{"formula": "GdRuAu2Cu8", "sg": "P63/mmc", "xc": "PBE+U", "unit-cell edge length a [Å]": 4.982, "c [Å]": 16.46}
{"formula": "TaNb2N3", "sg": "I4/mmm", "xc": "DFT (PBE)", "unit-cell edge length a [Å]": 3.126, "c [Å]": 13.28, "crystal density [g/cm³]": 10.46, "average nearest-neighbor distance [Å]": 2.177}
{"formula": "Ag3O4P", "sg": "C2/c", "case": "+1% biaxial strain in the (010) plane", "xc": "DFT (PBE)", "unit-cell edge length a [Å]": 10.37, "lattice parameter b [Å]": 4.933, "c [Å]": 10.18, "crystal density [g/cm³]": 5.969, "average nearest-neighbor distance [Å]": 1.830, "minimum first-shell distance around P [Å]": 1.565, "experiment": "unstrained Ag3O4P (P-43n): density 6.37 g/cm³"}
{"formula": "L12 Fe3Ni", "xc": "DFT (PBE)", "unit-cell edge length a [Å]": 3.594, "crystal density [g/cm³]": 8.089, "average nearest-neighbor distance [Å]": 2.542}
{"formula": "IrPt3Si4", "sg": "Pm", "case": "-2.4% biaxial strain in the (010) plane", "xc": "DFT (r2SCAN)", "unit-cell edge length a [Å]": 5.379, "lattice parameter b [Å]": 3.692, "c [Å]": 5.845, "crystal density [g/cm³]": 12.73, "average nearest-neighbor distance [Å]": 2.397, "minimum first-shell distance around Ir [Å]": 2.388}
{"formula": "ordered AlAs0.5Sb0.5", "sg": "P3m1", "xc": "DFT (PBEsol)", "unit-cell edge length a [Å]": 4.176, "c [Å]": 6.889, "crystal density [g/cm³]": 4.000, "average nearest-neighbor distance [Å]": 2.520, "minimum first-shell distance around Sb [Å]": 2.613, "longest Sb–X distance (X = first-shell neighbor) [Å]": 2.669}
{"formula": "Cd2SSe", "sg": "Cm", "case": "Cm order with 44% unlike pairs", "xc": "DFT (r2SCAN)", "unit-cell edge length a [Å]": 15.69, "lattice parameter b [Å]": 4.255, "c [Å]": 10.12, "crystal density [g/cm³]": 5.135, "average nearest-neighbor distance [Å]": 2.584, "interaxial angle β in the conventional cell [deg]": 105.3}
{"formula": "Ga8Gd2Mn", "sg": "P4/mmm", "xc": "PBE+U", "unit-cell edge length a [Å]": 4.295, "c [Å]": 11.38}
{"formula": "Al3C5Zr3", "sg": "P63/mmc", "case": "at 6 GPa", "xc": "DFT (r2SCAN)", "unit-cell edge length a [Å]": 3.320, "c [Å]": 27.34, "crystal density [g/cm³]": 5.278, "average nearest-neighbor distance [Å]": 2.124, "minimum first-shell distance around Zr [Å]": 2.287, "longest Zr–X distance (X = first-shell neighbor) [Å]": 2.469, "experiment": "Al3C5Zr3 (P63/mmc) at ambient pressure: a = 3.347, c = 27.642 Å (powder, X-ray diffraction), density 5.02 g/cm³ (ceramic)"}
{"formula": "tungstenite (S2W)", "sg": "P63/mmc", "case": "at 1 GPa", "xc": "rev-vdW-DF2", "unit-cell edge length a [Å]": 3.162, "c [Å]": 12.21, "crystal density [g/cm³]": 7.791, "average nearest-neighbor distance [Å]": 2.413, "smallest separation between any tungsten atom and another atom [Å]": 2.413, "experiment": "S2W (P63/mmc) at ambient pressure: density 7.6 g/cm³; S2W (hexagonal, P63/mmc) at ambient pressure: a = 3.155, c = 12.35 Å"}
{"formula": "Al2As2LaRb", "sg": "Pm", "xc": "DFT (PBE)", "unit-cell edge length a [Å]": 5.664, "lattice parameter b [Å]": 4.115, "c [Å]": 8.846, "crystal density [g/cm³]": 3.534, "average nearest-neighbor distance [Å]": 2.805, "interaxial angle β in the conventional cell [deg]": 102.6}
{"formula": "BrIn2P", "sg": "P-6m2", "xc": "rev-vdW-DF2", "unit-cell edge length a [Å]": 4.185, "c [Å]": 18.79, "crystal density [g/cm³]": 3.968, "average nearest-neighbor distance [Å]": 2.730}
{"formula": "BiSbTe3", "sg": "C2/m", "xc": "PBE+D3(BJ)", "unit-cell edge length a [Å]": 20.23, "lattice parameter b [Å]": 4.328, "c [Å]": 7.510, "crystal density [g/cm³]": 7.264, "average nearest-neighbor distance [Å]": 3.048, "interaxial angle β in the conventional cell [deg]": 97.01}
{"formula": "Fe2Mn2N", "sg": "Cmmm", "xc": "DFT (PBEsol)", "unit-cell edge length a [Å]": 5.673, "lattice parameter b [Å]": 6.452, "c [Å]": 2.754, "crystal density [g/cm³]": 7.762, "average nearest-neighbor distance [Å]": 1.873, "minimum first-shell distance around Mn [Å]": 1.941}
{"formula": "rock-salt LaAs", "sg": "Fm-3m", "xc": "DFT (PBE)", "unit-cell edge length a [Å]": 6.195, "crystal density [g/cm³]": 5.973, "average nearest-neighbor distance [Å]": 3.098, "minimum first-shell distance around As [Å]": 3.098, "longest As–X distance (X = first-shell neighbor) [Å]": 3.098, "experiment": "a = 6.13 Å (NaCl type (B1))"}
{"formula": "NbO8ScTaY", "sg": "P2", "case": "-1.2% uniaxial strain along [001]", "xc": "DFT (r2SCAN)", "unit-cell edge length a [Å]": 5.011, "lattice parameter b [Å]": 5.668, "c [Å]": 5.120, "crystal density [g/cm³]": 6.126, "average nearest-neighbor distance [Å]": 1.957, "minimum first-shell distance around O [Å]": 1.869}
{"formula": "AsIMo", "sg": "P-6m2", "case": "at 1.5 GPa", "xc": "rev-vdW-DF2", "unit-cell edge length a [Å]": 3.383, "c [Å]": 12.79, "crystal density [g/cm³]": 7.798, "average nearest-neighbor distance [Å]": 2.674, "avg. NN distance at the As site (3 neighbors) [Å]": 2.555}
{"formula": "ReS2Se2W", "sg": "P-6m2", "case": "at 4 GPa", "xc": "PBE+D3(BJ)", "unit-cell edge length a [Å]": 3.208, "c [Å]": 11.77, "crystal density [g/cm³]": 9.373, "average nearest-neighbor distance [Å]": 2.449, "minimum first-shell distance around W [Å]": 2.516, "longest W–X distance (X = first-shell neighbor) [Å]": 2.516}
{"formula": "ordered In0.5Al0.5As0.5Sb0.5", "sg": "R3m", "case": "at 2 GPa", "xc": "DFT (PBE)", "unit-cell edge length a [Å]": 4.330, "c [Å]": 21.10, "crystal density [g/cm³]": 4.922, "average nearest-neighbor distance [Å]": 2.552, "minimum first-shell distance around Al [Å]": 2.453, "longest Al–X distance (X = first-shell neighbor) [Å]": 2.651}
{"formula": "ZnB2CSi", "sg": "Pmn21", "xc": "DFT (PBEsol)", "unit-cell edge length a [Å]": 2.880, "lattice parameter b [Å]": 10.90, "c [Å]": 3.951, "crystal density [g/cm³]": 3.404, "average nearest-neighbor distance [Å]": 1.839, "minimum first-shell distance around Si [Å]": 2.063}
{"formula": "AlBiO6Ti2", "sg": "P4/mmm", "case": "at 2.5 GPa", "xc": "DFT (r2SCAN)", "unit-cell edge length a [Å]": 3.890, "c [Å]": 7.771, "crystal density [g/cm³]": 6.040, "average nearest-neighbor distance [Å]": 2.092, "minimum first-shell distance around Ti [Å]": 1.914, "longest Ti–X distance (X = first-shell neighbor) [Å]": 1.971}
{"formula": "ZrTiSe4", "sg": "P-4m2", "case": "at 4.5 GPa", "xc": "DFT (PBEsol)", "unit-cell edge length a [Å]": 4.432, "c [Å]": 6.390, "crystal density [g/cm³]": 6.018, "average nearest-neighbor distance [Å]": 2.585, "minimum first-shell distance around Se [Å]": 2.552, "longest Se–X distance (X = first-shell neighbor) [Å]": 3.324}
{"formula": "La2Au2GeIn", "sg": "P3m1", "xc": "DFT (r2SCAN)", "unit-cell edge length a [Å]": 4.638, "c [Å]": 8.135, "crystal density [g/cm³]": 9.413, "average nearest-neighbor distance [Å]": 2.870, "minimum first-shell distance around Au [Å]": 2.719, "longest Au–X distance (X = first-shell neighbor) [Å]": 2.730}
{"formula": "ordered Ge1.5Si1.5N4", "sg": "P-6", "case": "+0.5% biaxial strain in the (0001) plane", "xc": "DFT (PBE)", "unit-cell edge length a [Å]": 7.925, "c [Å]": 3.009, "crystal density [g/cm³]": 4.202, "average nearest-neighbor distance [Å]": 1.779, "minimum first-shell distance around N [Å]": 1.748, "longest N–X distance (X = first-shell neighbor) [Å]": 1.876}